chalcopyrite AgAlS2
functional: DFT-r2SCAN
density: 3.89 g/cm³
E_compound − E_competing phases: -79 meV/atom
E_coh: 4.01 eV atom⁻¹
measured: density = 3.94 g/cm³ (chalcopyrite)

rhombohedral KSnCl3 (No. 161)
functional: DFT-r2SCAN
density: 2.62 g/cm³
E_coh: 3.20 eV atom⁻¹

trigonal MgAl3Te4I (No. 156)
functional: r²SCAN+rVV10
minimum eigenvalue of the hole effective-mass tensor: 1.29 m_0
m_h* along the heaviest direction: 5.26 m_0
DOS effective mass m_d* for holes: 3.09 m_0
splitting between the top two valence bands at the VBM: 0.00 eV
closest approach in energy of the top valence band to the next lower band around the VBM: 0.00 eV
abs(E_v↑ − E_v↓): 0.00 eV

rhombohedral TaCN3 (No. 167)
functional: HSE06, of the electrons alone, at long wavelengths
Δn: 0.299
optical refractive index: 3.091

tetragonal Sr2FeH5F (No. 107)
functional: DFT-HSE06
calculated bandgap: 4.02 eV

Au3PbBi2 (P-6m2)
functional: r²SCAN with spin-orbit coupling
Fermi-surface-averaged spin splitting in r²SCAN: 137 meV

trigonal In3AsTe2Br2 (No. 156)
functional: DFT-HSE06
calculated bandgap: 1.66 eV

AgBr (P63/mmc)
functional: DFT-r2SCAN
remark: without LO-TO splitting
maximum zone-center phonon frequency (no LO-TO splitting): 128 cm-1
measured: AgBr (Fm-3m): highest zone-centre phonon = 79 cm⁻¹ (290 K, far-infrared reflection)

orthorhombic Sc3As2S (No. 71)
functional: phonons alone in r²SCAN, at 300 K
mean free path of conduction electrons at 300 K with the r2SCAN meta-GGA: 11.6 nm

monoclinic Pb3TiO6 (No. 8)
functional: DFT-r2SCAN
ΔH_f: -1.78 eV atom⁻¹

orthorhombic CaPdSi3 (No. 35)
functional: DFT-r2SCAN
volume: 18.5 Å3/atom

triclinic ordered CuAs1.5P0.5 (No. 2)
functional: DFT-HSE06
calculated minimum vertical gap between the valence and conduction bands: 1.25 eV

alpha-Mg3Bi2
functional: r²SCAN+rVV10, averaged at 300 K
direction-averaged hole mass: 0.20 m_0

Na4AuPb (Fmmm)
functional: DFT-r2SCAN
density: 5.26 g/cm³
E_compound − E_competing phases: 6 meV/atom
E_coh: 2.03 eV atom⁻¹
DOS(E_F): 0.37 per eV per atom

tetragonal CaPd2B2C (No. 139)
functional: phonons alone in r²SCAN, at 300 K
mean free path of conduction electrons at 300 K with the r2SCAN meta-GGA: 9.9 nm

alpha-NaOH (Cmcm)
functional: HSE06+D3
volume: 9.9 Å3/atom
measured: NaOH (P21/m): volume = 10.98 Å³/atom (diffraction)

orthorhombic CsGeBr3 (No. 36)
functional: at 0 K, r²SCAN
largest linear electro-optic coefficient at constant strain: 5.13 pm/V
highest clamped EO figure of merit n³r: 33.7 pm/V
max. n³r^S/ε (ε parallel to the field): 2.86 pm/V

monoclinic TlTaBr6 (No. 15)
functional: DFT-HSE06
calculated bandgap: 2.66 eV

orthorhombic Ba2Pt (No. 62)
functional: DFT (LDA)
ΔH_f: -0.62 eV atom⁻¹

α-Na3PO4 (P-421c)
functional: r²SCAN, for one domain at 0 K
magnitude of the longitudinal piezoelectric coefficient d_33 along c: 0.0 pC/N

orthorhombic RbK2InP2 (No. 72), temperature: 300
functional: r²SCAN+rVV10
τ_4ph⁻¹/τ_tot⁻¹ for heat-carrying modes (r2SCAN-BTE, T = 300 K): 17 %
phonon MFP at 50% of cumulative κ_L at 300 K from the Boltzmann transport equation with r2SCAN: 7.9 nm

orthorhombic KFeF3 (No. 72)
functional: r²SCAN+U
highest magnetic moment on any atom: 3.42 μ_B
magnetisation μ_0M: 0.00 T
energy of the lowest non-ferromagnetic order relative to the ferromagnetic state: -36 meV per magnetic atom
measured: KFeF3 (Pm-3m): ordered moment = 4.42 μB (for Fe)

HgPb2P2 (P-3m1)
functional: r²SCAN+rVV10
magnetization M: 0.00 μ_B/atom

orthorhombic Dy3Pt4Ga4 (No. 71)
functional: a learned potential, at 300 K with vibrations, on a structure that the potential relaxed and DFT didn't
V(300 K) from an ML potential including phonons: 18.59 Å3/atom